| Formula | Symmetry | System | Method | Remark | Result | expt. |
|---|---|---|---|---|---|---|
| GaAuTe<sub>2</sub> | P1, no. 1 | - | HSE06+D3(BJ) | without LO-TO splitting | highest optical phonon frequency at Γ 224 cm⁻¹ | - |
| BaRu2GeAs | I4mm | - | r2SCAN | - | ρλ along the c-axis 14.27 10⁻¹⁶ Ω m² | - |
| GaAgPtPd | I4/mmm, no. 139 | - | r2SCAN | - | lowest ω<sub>opt</sub>(Γ) (< 0 if imaginary) 78.37 cm⁻¹ | - |
| orthorhombic SiS2 | Ibam | -1.5% uniaxial strain along [100] | r²SCAN+D3(BJ) | - | cell volume per atom 24.2 A^3/atom | unstrained SiS2 (Ibam): volume 24.65 Å³/atom (diffraction) |
| InZnY<sub>2</sub> | P4/mmm, no. 123 | ε_[001] = -1.2%, uniaxial | r2SCAN | - | computed energy gap 0.00 eV | - |
| CuPdCaP<sub>2</sub> | I-4m2, no. 119 | - | WC | - | average DOS within approximately ±0.2 eV of the Fermi level 0.211 states/eV per atom | - |
| GaHfSi | Imma, no. 74 | - | PBEsol | - | bulk modulus B<sub>0</sub> 126 GPa | - |
| InTi<sub>2</sub>Hf<sub>3</sub> | Cmmm, no. 65 | at 3 GPa | HSE06 | - | computed energy gap 0.00 eV | - |
| NbTiSi | I4/mmm | - | optB88-vdW | doubtful: it includes the strain energy of another functional's geometry | formation energy -0.57 eV/atom | - |
| 1T-HfS<sub>2</sub> | - | biaxial ε<sub>∥</sub> = +0.75%, (0001) plane | QSGW | - | computed smallest valence-to-conduction band gap at the same k-point 3.225 eV | - |
| aluminum chloride (AlCl3) | R-3 | at 1.5 GPa | DD-RSH-CAM | - | computed energy gap 8.74 eV | - |
| KCs<sub>2</sub>At<sub>3</sub> | P-3m1, no. 164 | - | HSE06 | - | computed smallest valence-to-conduction band gap at the same k-point 3.949 eV | - |
| VTi3C2Si2 | Pmm2 | - | r2SCAN | - | D<sub>calc</sub> 4.315 g/cm3; mean nearest-neighbour distance 2.194 Å; lattice constant a 2.978 Å; unit cell dimension b 5.609 Å; unit-cell edge length c 6.329 Å; ⟨d<sub>NN</sub>⟩ (V site, 2-fold coordination) 2.036 Å | - |
| Cd<sub>2</sub>MgPClI<sub>2</sub> | Pm, no. 6 | - | HSE06 | - | m<sub>e</sub>* 0.27 m₀ | - |
| Ta2NbMo3C3 | P3m1 | - | mBEEF | - | average DOS within approximately ±0.2 eV of the Fermi level 0.352 states/eV per atom | - |
| SnCuScS<sub>3</sub> | Cmc2<sub>1</sub>, no. 36 | - | PBEsol | - | bulk modulus B<sub>0</sub> 39 GPa | - |